Simulation summary

SnAlCu$_{3}$Ag$_{3}$ (space group Pm, No. 6), neutral tin vacancy, 32-atom cell, from the pure elements | PET-MAD-S 1.6 (machine-learned potential) | formation enthalpy 1.1 eV
GaAl4As5 (space group Imm2), (100) surface, 4.0 Å film | DFT (PBE) | VBM depth below vacuum 5.6 eV
(111)-oriented fluorite-type SrCl$_{2}$ surface (space group Fm$\bar{3}$m, No. 225), 4.0 Å film | HSE06@PBE | calculated VBM–CBM gap 6.4 eV [observed: bulk SrCl2 (Fm-3m): band gap 7.5 eV]
Na2PS3 (space group C2/m), neutral P interstitial, 36-atom cell, from the pure elements | PBE+D3 (remark: doubtful: it includes the strain energy of another functional's geometry) | formation enthalpy 3.2 eV
NaHFCl (space group R3m, No. 160) | PBE0@PBE | calculated VBM–CBM gap 6.9 eV
rutile VO$_{2}$, chromium at the vanadium position, 1 in 8 | DFT (LDA) | energy of substitution 1.4 eV
BiSbSeTe$_{2}$ (space group R3m, No. 160), 2D sheet, 1 layer | PBEsol+D3 (remark: doubtful) | electron affinity (EA) 4.5 eV
η-AuSn4 (space group Ccce) | PET-OMAD-S (machine-learned potential) | volume 25 Å^3/atom [observed: AuSn4 (Aea2): volume 24.84 Å³/atom (diffraction)]